crystal & symmetry & system & theory & remark & result & expt. \\
\hline
Na2GaI3 & C2/m & Cl substituting for I (site 1 of 2), 1 in 15 & PBEsol & - & calculated maximum gap around the Fermi energy 2.410 eV; calculated occupied-unoccupied gap 2.410 eV & - \\
GeSi$_{11}$ & P31m & neutral Si vacancy (site 4 of 5), 36-atom host supercell & HSE06 & - & calculated maximum gap around the Fermi energy 0.232 eV; calculated occupied-unoccupied gap 0.000 eV & - \\
YSc$_{5}$InN$_{7}$ & Cm & neutral Y-on-Sc antisite (site 3 of 5), 28-atom host supercell & HSE06 & - & calculated maximum gap around the Fermi energy 1.616 eV; calculated occupied-unoccupied gap 1.616 eV & - \\
CuAu-ordered copper indium disulfide & P$\bar{4}$m2 & Zn at the In position, on 1 of 8 sublattice sites & HSE06 & - & calculated maximum gap around the Fermi energy 1.286 eV; calculated occupied-unoccupied gap 0.000 eV & undoped CuInS2 (chalcopyrite, I-42d): band gap = 1.54 eV \\
Sb$_{2}$Se$_{2}$Te & R3m & - & HISS & - & calculated maximum gap around the Fermi energy 0.688 eV; calculated occupied-unoccupied gap 0.688 eV & - \\
delafossite copper(I) gallium oxide & R$\bar{3}$m & Bi at the Ga position, dopant: Bi, 7.69% & PBEsol & - & calculated maximum gap around the Fermi energy 1.141 eV; calculated occupied-unoccupied gap 1.141 eV & undoped CuGaO2 (R-3m): band gap = 2.55 eV (powder, optical absorption) \\
monoclinic disilver carbonate & - & P at the C position, dopant: P, 12.5% & HSE06 & - & calculated maximum gap around the Fermi energy 1.353 eV; calculated occupied-unoccupied gap 0.000 eV & undoped Ag2CO3 (monoclinic, P21/m): band gap = 2.5 eV \\
Pb6SSeTe4 & P1, No. 1 & - & M08-SO & - & calculated maximum gap around the Fermi energy 2.811 eV; calculated occupied-unoccupied gap 2.811 eV & - \\
Na6S2O9 & I4/mmm & - & LDA & - & calculated maximum gap around the Fermi energy 3.072 eV; calculated occupied-unoccupied gap 3.072 eV & - \\
K$_{3}$AuSe$_{2}$ & R$\bar{3}$c & neutral Au vacancy, 24-atom host supercell & r2SCAN+D4 & - & calculated maximum gap around the Fermi energy 2.184 eV; calculated occupied-unoccupied gap 0.284 eV & - \\
RbLaSiC$_{4}$N$_{8}$ & I$\bar{4}$ & neutral N vacancy (3-fold site), 30-atom host supercell & DD-r2SCANH & doubtful & calculated maximum gap around the Fermi energy 3.184 eV & - \\
Ba$_{2}$LaNbO$_{6}$ & R$\bar{3}$ & neutral Ba vacancy, 30-atom host supercell & HSE06 & - & calculated maximum gap around the Fermi energy 4.682 eV; calculated occupied-unoccupied gap 4.682 eV & - \\
NaAgO & Cmme & - & HSE06 & - & calculated maximum gap around the Fermi energy 2.072 eV; calculated occupied-unoccupied gap 2.072 eV & - \\
Zn$_{2}$PBr & I$\bar{4}$2d & neutral H interstitial, 32-atom host supercell & r2SCAN+D3(BJ) & - & calculated maximum gap around the Fermi energy 1.397 eV; calculated occupied-unoccupied gap 0.361 eV & - \\
CuBiO$_{2}$ & Immm & P at the O position, on 1 of 16 sublattice sites & HSE06 & - & calculated maximum gap around the Fermi energy 0.874 eV; calculated occupied-unoccupied gap 0.874 eV; total magnetic moment per cell 1 μ_B; largest single-site spin moment (m$_{max}$) 0.267 μ_B & - \\
SiO2 & C2/c & Te substituting for Si (site 1 of 2), 1 in 12 & r2SCAN+D3(BJ) & - & calculated maximum gap around the Fermi energy 4.328 eV; calculated occupied-unoccupied gap 4.328 eV & undoped SiO2 (amorphous, fused silica): band gap = 8.9 eV \\